Calculated properties

With vdW-DF3-opt2, we obtain for TiRh5 in Cmmm a N(E) within ~0.2 eV of E_F of 1.097 states/eV per atom. With SG4, we obtain for platinum in Cmcm a calculated bandgap energy of 0.00 eV. As measured, Pt (Fm-3m) has a band gap of 0 eV (a metal, no gap).